Crystal & Symmetry & System & Method & Volume [Å^3/atom] & experiment \\
\hline
VRh & Cmmm, no. 65 & - & LDA & 12.9 & VRh (P4/mmm): volume 13.58 Å³/atom (diffraction) \\
MgCd₃SeSTe₂ & Pm & - & PBEsol & 29.7 & - \\
orthorhombic PtGe & - & - & mBEEF & 15.8 & volume 16.14 Å³/atom (diffraction) \\
Ga$_3$P$_2$As & P3m1, no. 156 & -3% biaxial strain in the (0001) plane & PBEsol+D3(BJ) & 20.0 & - \\
wurtzite BeS & P63mc & +0.75% biaxial strain in the (11-20) plane & PBEsol & 14.3 & - \\
CaAg$_2$GeS$_4$ & I222, no. 23 & +0.75% uniaxial strain along [100] & r2SCAN & 21.9 & - \\
Y$_2$PBi & P4/nmm, no. 129 & - & PET-MAD-S 1.6 (machine-learned potential) & 30.5 & - \\
LiScSe$_2$ & R$\bar{3}$m, no. 166 & - & LAK & 21.4 & - \\
CsAcSeTe & R3m, no. 160 & -1.6% uniaxial strain along [0001] & PET-OMat-S (machine-learned potential) & 42.7 & - \\
CaHfIrAl & F$\bar{4}$3m, no. 216 & - & PBEsol & 17.5 & - \\
Ge$_3$Si$_2$C & I$\bar{4}$m2, no. 119 & -1% biaxial strain in the (001) plane & r2SCAN & 17.8 & - \\
In$_3$PAs$_2$ & I4/mmm, no. 139 & - & GFN1-xTB (tight binding) & 19.5 & - \\
Au$_2$Ag$_8$InSb & C2/m, no. 12 & - & HSE12 & 18.5 & - \\
Al4P3As & R3m & -1.5% biaxial strain in the (0001) plane & PBEsol & 20.6 & - \\
Ni$_5$Ge & Cmmm, no. 65 & - & PBEsol & 10.7 & - \\
PdGe & P213 & at 5 GPa & HSE12s & 15.0 & PdGe (Pnma) at ambient pressure: volume 15.75 Å³/atom (diffraction) \\
TaZr$_2$Mn & Immm, no. 71 & - & LDA & 17.1 & - \\
HfSiC$_2$ & Pmc2$_1$, no. 26 & - & PBEsol & 12.5 & - \\
hcp Al & P6$_3$/mmc, no. 194 & - & LDA & 15.9 & Al (Fm-3m): volume 16.60 Å³/atom (diffraction) \\
NiSn$_4$ & I4/mmm, no. 139 & - & MACE-MPA-0 (machine-learned potential) & 24.3 & - \\
Ti$_3$B$_4$ & Immm, no. 71 & - & SevenNet-l3i5 (machine-learned potential) & 9.7 & - \\
MgCd$_2$ZnTe$_4$ & R3m, no. 160 & - & PBEsol & 32.4 & - \\
LaSc$_3$S$_4$ & Pm$\bar{3}$m, no. 221 & -1.5% biaxial strain in the (001) plane & r2SCAN & 19.6 & - \\
CoRuPd4Al6 & I4/mmm & - & MACE-MPA-0 (machine-learned potential) & 13.8 & - \\